| crystal | space group | system | functional | remark | result | observed |
|---|---|---|---|---|---|---|
| KNaTeBr4Cl2 | C2 | - | hybrid DFT (HSE06) | - | computed smallest valence-to-conduction band gap at the same k-point 3.461 eV | - |
| tetragonal MnFeAl2 | No. 123 | biaxial ε∥ = -1%, (100) plane | DFT (r2SCAN) | - | magnetic moment 1.29 μB/atom | unstrained MnFeAl2 (alloy, Pm-3m): saturation moment per atom = 0.44 μB (2 K, SQUID) |
| orthorhombic AsOF | No. 33 | +2% [001] uniaxial strain | rVV10 | doubtful: it relaxed to a cell whose proportions differ from the given one's by over 8% | E_strained − E_unstrained 0.265 meV per atom; σ_uniaxial (tensile > 0) 0.263 GPa | - |
| monoclinic K3NaN4Br2 | No. 8 | - | DFT (r2SCAN) | - | near-Fermi-level density of states (DOS, window half-width ≈ 0.2 eV) 0.549 states/eV per atom | - |
| cubic Ba2ZnSeO6 | No. 225 | - | hybrid DFT (HSE06) | doubtful | hole effective mass mh* harmonically averaged over directions 1.430 m_e | - |
| Mg2SiO4 | I-42d | at 6 GPa | r2SCAN+D3(BJ)-ATM | - | cell volume per atom 10.2 Å³/atom | Mg2SiO4 (Pnma) at ambient pressure: volume = 10.37 Å³/atom (diffraction) |
| tetragonal TiAu2 | No. 139 | biaxial ε∥ = +2.4%, (100) plane | DFT-PBEsol | without LO-TO splitting | highest phonon wavenumber at q = 0 (without LO–TO splitting) 212 cm-1 | - |
| rhombohedral Li5HF4 | No. 166 | biaxial ε∥ = +3%, (0001) plane | DFT (r2SCAN) | - | strain perpendicular to the (0001) plane -0.946 % | - |
| triclinic Cs3CuF6 | No. 2 | - | r2SCAN+D3(BJ)-ATM | doubtful | electron effective mass 2.23 m_e | - |
| tetragonal Al5As4Sb | No. 119 | -0.5% [001] uniaxial strain | PET-OMat-S+D3(BJ) (machine-learned potential) | - | cell volume per atom 23.9 Å³/atom | - |
| V4Mo | R-3m | - | TM | - | computed band-gap energy 0.00 eV | - |
| Mo5Ru | P4/mmm | - | DFT-PBEsol | - | E_f 0.11 eV atom⁻¹ | - |